Simulation summary

Sc3InN4 [C2/m] by PBE → harmonic average of the effective mass of holes over crystal directions 0.572 m_0
NbMoRhCo [Pmmm], at 7.5 GPa by PBE → a-axis lattice constant 3.791 Å, unit-cell parameter b 3.823 Å, c-axis length 3.862 Å, ρ 10.41 g/cm3, average nearest-neighbor distance ⟨d<sub>NN</sub>⟩ 2.692 Å, Nb-site bond length averaged over the 12 nearest neighbours 2.705 Å
ZrTiSe4 [P-4m2] by PBEsol → formation energy -0.93 eV/atom
Cd4HgTe5 [Imm2], +1% uniaxial strain along [100] by PBEsol (remark: doubtful: the gap is so narrow that the bands may be inverted) → harmonic average of the effective mass of holes over crystal directions 0.080 m_0
GaAlO3 [Cm], +1% biaxial strain in the (001) plane by PBE+D3(BJ) → calculated minimum vertical band gap 3.197 eV; vs observed: GaAlO3 (alloy, R-3c): band gap 6.45 eV (film, XPS energy-loss onset)
anti-K2NiF4-type Sr<sub>4</sub>Sb<sub>2</sub>O by MACE-MPA-0 (machine-learned potential) → second-order elastic constant C<sub>44</sub> 22.06 GPa, Voigt-Reuss-Hill Poisson ratio ν<sub>VRH</sub> 0.234, longitudinal wave velocity of the polycrystalline aggregate 4.050 km s⁻¹, v<sub>t</sub> (polycrystal) 2.386 km s⁻¹, θ<sub>D</sub> from the mean sound velocity 250.7 K
titanium chromium aluminum carbide TiCrAlC [P-3m1], ordered, space group P3m1, 17% unlike pairs by PBEsol → average volume per atom 12.1 Å3/atom
γ-Sn<sub>3</sub>N<sub>4</sub> by PBEsol → m<sub>e</sub>* 0.09 m_0
SnSi6Ge7 [R3], -0.8% biaxial strain in the (0001) plane by PBEsol → (0001) out-of-plane strain 0.351 %
chalcopyrite ZnSiAs2 [I-42d], -3% biaxial strain in the (100) plane, other dimensions held by PET-MAD-S 1.6 (machine-learned potential) → strain-induced change in total energy 20.83 meV atom⁻¹, mean in-plane stress (negative in compression) -5.510 GPa
W<sub>2</sub>Se<sub>3</sub>Te [P3m1], pressure: 2 GPa by rev-vdW-DF2 → harmonic average of the effective mass of holes over crystal directions 0.946 m_0
SnNF [F-43m] by vdW-DF-C09 → formation energy -1.00 eV/atom
KSrHfBiO6 [F-43m], +2.25% biaxial strain in the (001) plane by PBEsol → average volume per atom 14.6 Å3/atom
Al<sub>2</sub>PAs [R3m], uniaxial strain ∥ [1-100]: -1.5% by PBEsol → lowest zone-centre optic mode frequency (negative when imaginary) 83.37 1/cm, ε<sub>∞</sub> (isotropic average) 8.886, isotropically averaged refractive index n(λ → ∞) 2.981
magnesium zinc oxide MgZnO<sub>2</sub> [P4/nmm] by MACE-MPA-0 (machine-learned potential) → average volume per atom 9.9 Å3/atom
NaLiAs2Se4 [Cm], -2% uniaxial strain along [010] by PET-OMAD-S (machine-learned potential) → average volume per atom 22.3 Å3/atom
lead cadmium tin sulfide PbCdSn<sub>2</sub>S<sub>4</sub> [C2/m], under biaxial strain of -2.25% in the (100) plane by PBEsol → average volume per atom 22.9 Å3/atom
GeSiO4 [P-6m2] by HSE06@PBE → calculated bandgap 5.82 eV
In<sub>5</sub>GaSb<sub>3</sub>As<sub>3</sub> [Cm] by PET-MAD-S 1.6 (machine-learned potential) (remark: without LO-TO splitting) → highest Γ-point phonon frequency 225 1/cm
lithium cobalt oxide LiCo<sub>2</sub>O<sub>4</sub> [Imma] by PBE → net magnetization 0.00 μB/atom
Fe<sub>2</sub>W Laves phase, shear strain of +3.6% between the [0001] and [1-100] directions by MACE-MPA-0 (machine-learned potential) → strain-induced change in total energy 4.802 meV atom⁻¹, τ 3.492 GPa
tungsten molybdenum sulfide WMoS<sub>4</sub> [P-6m2], under biaxial strain of +2.4% in the (0001) plane by PBE+D3(BJ) (remark: without LO-TO splitting) → highest Γ-point phonon frequency 456 1/cm
rubidium platinum palladium fluoride Rb<sub>4</sub>PtPdF<sub>12</sub> [R-3m], under biaxial strain of -0.8% in the (0001) plane by PBE → strain-induced change in total energy 0.257 meV atom⁻¹, mean in-plane stress (negative in compression) -0.211 GPa
TaSn [P63/mmc] by SCAN → density of states N(E) averaged over approximately E<sub>F</sub> ± 0.2 eV 1.109 states/eV per atom, mean Fermi speed 3.089 10⁵ m/s